Co4InBi (P-6m2) by PET-OMat-S (machine-learned potential) → volume 15 Å³/atom
Nb (niobium) (Im-3m) by PBE → volume 18 Å³/atom [expt.: volume = 18.56 Å³/atom (diffraction)]
Ba2ScTaO6 (Pmm2) by MACE-MPA-0 (machine-learned potential) → volume 15 Å³/atom
Mg2SnTiO6 (P4/mmm) by PBEsol → volume 12 Å³/atom
PdAu (R-3m) by PET-MAD-S 1.6 (machine-learned potential) → volume 16 Å³/atom
Al2NP (P-6m2) by optB88-vdW (remark: doubtful: it relaxed to a cell whose proportions differ from the given one's by over 8%) → volume 21 Å³/atom
FeCoPt (C2/m) by MACE-MPA-0 (machine-learned potential) → volume 13 Å³/atom
ordered Zr0.5Ti0.5N (R-3m) by PBEsol → volume 11 Å³/atom
trechmannite (AgAsS2), biaxially strained by -2% in the (0001) plane by PET-MAD-S 1.6 (machine-learned potential) → volume 22 Å³/atom [expt.: unstrained AgAsS2 (R-3): volume = 21.44 Å³/atom (diffraction)]
ordered K0.5Li0.5TaO3 (Pmm2) by PBE → volume 13 Å³/atom
TiBiSc2O6 (R32), under an applied pressure of 2 GPa by PBE → volume 13 Å³/atom
ordered Sb2Se0.5Te2.5 (P1), biaxially strained by +2% in the (100) plane by PBE+D3(BJ) (remark: doubtful: it relaxed to a cell whose proportions differ from the given one's by over 8%) → volume 31 Å³/atom